Computed values

| crystal | space group | case | theory | result | observed |
|---|---|---|---|---|---|
| Zr4S5Se3 | - | sheet, +1.6% biaxial strain in its plane | SevenNet-0 (machine-learned potential) | total energy per atom referenced to zero strain 4.485 meV/atom; mean in-plane stress (σxx + σyy)/2 (negative in compression) 1.084 N/m | - |
| LiMnF3 | R-3 | -1.5% biaxial strain in the (11-20) plane | B3LYP | calculated electronic band gap 5.75 eV | - |
| tetragonal BaH2GeO4 | I-42d, no. 122 | at 6 GPa | DFT (PBEsol) | calculated minimum direct band gap 4.631 eV | - |
| trigonal Mg4Ta2Se9 | P-3c1, no. 165 | - | DFT (PBEsol) | formation energy from the elements -0.88 eV per atom | - |
| W2SSe3 | P3m1 | +1% uniaxial strain along [1-100] | PBE+D3(BJ) | volume 19.3 Å^3/atom | - |
| cubic cesium hexachlorotellurate(IV) | Fm-3m, no. 225 | - | HSE06@PBE | calculated electronic band gap 3.20 eV | optical gap = 2.51 eV (powder, optical absorption edge) |
| GeSiCSn | P3m1 | at 16 GPa | DFT (PBE) | volume 16.5 Å^3/atom | - |
| Cd3HgS2Se2 | P3m1 | - | RPBE | formation energy from the elements -0.61 eV per atom | - |
| monoclinic NaMg4LaSb4 | P2/m, no. 10 | - | PET-OMat-S+D3(BJ) (machine-learned potential) | frequency of the lowest Γ-point optical mode (negative values denote imaginary frequencies) 59.52 cm⁻¹ | - |
| orthorhombic In4NAs3 | Pmm2, no. 25 | - | CHGNet 0.3.0 (machine-learned potential) | volume 25.5 Å^3/atom | - |
| monoclinic CoNi3Ge2Si2 | Pm, no. 6 | - | DFT (PBEsol) | formation energy from the elements -0.47 eV per atom | - |
| monoclinic Ni2PAs | C2/m, no. 12 | - | DFT (PBE) | average DOS within approximately ±0.2 eV of the Fermi level 0.438 states/eV per atom | - |